Within AM05, PdNiGe (#129) (remark: without LO-TO splitting) is found to have a highest Γ-point phonon frequency of 298 cm-1. CuGa3P2Te2 (#115) was studied in hybrid DFT (HSE06), where its min. optical phonon freq. at Γ (imag. as negative) equals 50.31 cm-1. CsRbH2S2 (#6) (-0.75% (100) biaxial strain) was studied in LAK, where its computed VBM–CBM gap equals 3.49 eV. TiMnTe4 (P-3m1) was studied in r2SCAN+rVV10, where its computed VBM–CBM gap equals 0.00 eV. Within AM05, α′-Ag3In (#221) (ε_[111] = +0.5%, uniaxial) (remark: doubtful: the k-mesh, or the interpolation on it, may be too coarse) is found to have a volume per atom of 17.8 Å³ per atom. In the lab, unstrained Ag3In (Pm-3m) shows a volume of 17.79 Å³/atom (diffraction). Sr3CaO4 (#221) (ε_[001] = +1%, uniaxial) was studied in DFT-LDA, where its E_strained − E_unstrained equals 0.887 meV per atom and its applied uniaxial stress (σ > 0 for tension) equals 1.877 GPa. CsAgO2 (C2/c) was studied in r2SCAN+D3(BJ), where its static ε_r equals 6.6. Within DFT (PBEsol), Li3Ti3Ir3SnSi2 (#44) is found to have an incompressibility of 173 GPa. NaLiS (#216) was studied in PBEsol+D3(BJ), where its volume per atom equals 18.4 Å³ per atom. Within GW (G0W0@HSE06), Na2BiIO6 (Fm-3m) is found to have a computed smallest valence-to-conduction band gap at the same k-point of 4.427 eV. Mo4GaGeC2 (#187) was studied in hybrid DFT (HSE06), where its average DOS within approximately ±0.2 eV of the Fermi level equals 0.406 states/eV per atom. Within DFT (r2SCAN), Zn2PtAg (P4/mmm) is found to have a ρλ figure of merit for c-axis transport of 17.14 10⁻¹⁶ Ω m².